Simulation summary

MgCdZn₂S₄ (Cm) by r2SCAN (remark: doubtful: it includes the strain energy of another functional's geometry) → enthalpy of formation -1.08 eV per atom
CaBe2CS (P3m1), +3.6% biaxial strain in the (0001) plane by PBE → lattice parameter a 3.555 Å, unit-cell parameter c 6.260 Å, density 2.475 g/cm^3, average nearest-neighbor distance 2.059 Å, shortest center-to-vertex distance in the Ca coordination polyhedron 2.517 Å, largest Ca–ligand distance in the first coordination shell 2.964 Å
ScTiN2 (Pmmn) by PET-MAD-S 1.6 (machine-learned potential) → modulus of rigidity (Hill average) 169.3 GPa, VRH Young's modulus 410.6 GPa, Voigt-Reuss-Hill Poisson ratio ν_VRH 0.212, aggregate compressional wave velocity V_P 9.785 km s⁻¹, polycrystalline shear wave velocity 5.913 km s⁻¹, elastic-constant Debye temperature T_D 892.8 K
K₄LiAlF₈ (C2/m) by LDA (remark: doubtful: it includes the strain energy of another functional's geometry) → enthalpy of formation -3.28 eV per atom
Ga₃B₃N₅As (Cm), +0.8% strain applied along the [100] axis by PBEsol → strain energy E_s 0.218 meV/atom, axial stress under uniaxial loading (tensile positive) 0.995 GPa
BaMgTe₂O₇ (Ama2) by LDA → computed electronic band gap 2.09 eV
YPdZnAl (F-43m), same cell size and shape as ScPdZnAl by PBE → wavenumber of the lowest-lying optical phonon at the Brillouin zone centre (negative if imaginary) 124.7 1/cm
rock-salt CsBr (Fm-3m) by AM05 → computed min. direct gap 4.409 eV; vs experiment: CsBr (Pm-3m): band gap = 7.3 eV
WMo (R-3m), under 9 GPa pressure by r2SCAN+SOC (remark: doubtful: the k-mesh, or the interpolation on it, may be too coarse) → density of states N(E) averaged over approximately E_F ± 0.2 eV 0.693 states/eV per atom, ⟨v_F⟩ 6.822 10⁵ m/s
CdZnSeTe (Pmm2) by GW (G₀W₀@PBE) → computed min. direct gap 1.438 eV
CsGeI2Br (Pmmm), +2% biaxial strain in the (001) plane, other dimensions held by PET-OMAD-S (machine-learned potential) → wavenumber of the lowest-lying optical phonon at the Brillouin zone centre (negative if imaginary) -111.1 1/cm
GeSi₇C₄ (P3m1) by GFN1-xTB (tight binding) → density of states N(E) averaged over approximately E_F ± 0.4 eV 0.137 states/eV per atom